Calculated properties

Experimentally, unstrained GeO2 (P42/mnm) has a volume of 9.22 Å³/atom (diffraction).
Task: estimate the LDA result for rutile GeO2 ((100) plane strained biaxially by +4.5%).
Answer: volume 9.7 Å³/atom

Q: What does PET-MAD-S 1.6 (machine-learned potential) give for Mg2N2Sr [P-3m1, no. 164] (uniaxially strained by +1.6% along [11-20], zero transverse strain)?
A: The energy relative to the unstrained cell is 2.077 meV/atom and the uniaxial stress, positive in tension is 2.881 GPa.